First-principles data

Crystal	Symmetry	Case	Functional	Remark	Result	experiment
potassium red bronze (KMo₃O₉)	-	at the r2SCAN geometry	evGW0	-	theoretical direct gap Eg^dir 1.57 eV	-
TiS₃ (titanium trisulfide)	P2₁/m	-	B3LYP	it relaxed far from the starting structure	formation energy per atom -1.07 eV atom⁻¹	-
NaCl-type thulium monotelluride	-	4f in valence	PBEsol+U	of the electrons alone, at long wavelengths	refr. index 3.07; optical anisotropy Δn 0.000	-
antifluorite potassium monoxide	-	-	PBE	-	lattice parameter a 6.479 Å	a = 6.436 Å (anti-fluorite, 298 K)
tetragonal spinel lithium zinc niobate	-	-	revPBE+D3	-	low-frequency dielectric constant 17.1	static permittivity = 15.6 (powder, microwave dielectric measurement)
Ba3 Cl1 O10 P3	Pca2₁	at the r2SCAN geometry	r2SCANh	-	theoretical direct gap Eg^dir 6.86 eV	-
Sr2Co2O5	Ima2	-	r2SCAN+D4	in its own antiferromagnetic order	net magnetization 0.00 Bohr magnetons per atom	-
Cu2NiSn	Fm-3m	-	r2SCAN+D4	-	net magnetization 0.00 Bohr magnetons per atom	-
cesium silver bismuth chloride double perovskite	-	-	revPBE	-	c33 19.5 GPa; c44 7.1 GPa; c66 7.1 GPa	C44 = 8.6 GPa (give or take 1, at 293 K, by Brillouin light scattering, on a single crystal)
Ba4 Ga5 Li1 Se12	P4̄2₁c	-	r2SCANh	-	theoretical energy gap 3.00 eV	-
benitoite (BaTiSi₃O₉)	-	-	vdW-DF2	-	lattice parameter a 6.778 Å; unit cell dimension c 9.949 Å	a = 6.61, c = 9.73 Å
double perovskite cesium sodium bismuth chloride	-	r2SCAN+rVV10 optimized structure	r2SCAN0	-	theoretical direct gap Eg^dir 5.87 eV	-